Crystal & Symmetry & System & Method & Remark & Calculated bandgap [eV] & measured \\
\hline
monoclinic ordered Mg$_{0.25}$Cd$_{0.25}$Zn$_{0.5}$O & #6 & - & HSE06@PBE & - & 2.25 & - \\
monoclinic GeSiN$_2$O & #8 & biaxially strained by -1.5% in the (001) plane & r²SCAN & - & 4.57 & - \\
rhombohedral ordered In$_{0.8}$Al$_{0.2}$As & #160 & same cell size and shape as In$_4$AlP$_5$ & r2SCAN+D3(BJ) & - & 1.06 & - \\
tetragonal Na$_2$CdPbO$_4$ & #119 & at 3 GPa & GGA-PBEsol & - & 0.40 & - \\
monoclinic Mo$_3$Fe$_3$AlGe & #6 & biaxially strained by +0.8% in the (010) plane & SCAN & - & 0.00 & - \\
orthorhombic W$_5$Co & #65 & at 5 GPa & DFT-LDA & - & 0.00 & - \\
Ta2O5 & Cmmm & -2% uniaxial strain along [010] & PBE0+D3(BJ) & - & 4.28 & unstrained Ta2O5 (Amm2): band gap 4.0 eV (powder, diffuse reflectance) \\
monoclinic Sb$_2$SeTe$_2$ & #12 & biaxially strained by +1.5% in the (001) plane & DFT-LDA & doubtful: the gap is so narrow that the bands may be crossed or inverted & 0.05 & unstrained Sb2SeTe2 (alloy, R-3m): band gap 0.38 eV (4.2 K, infrared transmission) \\
Co2MoVP4 & P-6m2 & -1.5% uniaxial strain along [0001] & GGA-PBE & - & 0.00 & - \\
tetragonal Cs$_3$CoBr$_5$ & #140 & spin-polarized, FM & rSCAN & - & 1.82 & - \\
tetragonal HfO$_2$ & #137 & - & HSE & - & 6.34 & HfO2 (monoclinic, P21/c): band gap 5.7 eV \\
w-BN & - & biaxially strained by +1.5% in the (0001) plane & GW (G₀W₀@PBE) & - & 6.87 & unstrained BN (h-BN, P63/mmc): band gap 6.1 eV \\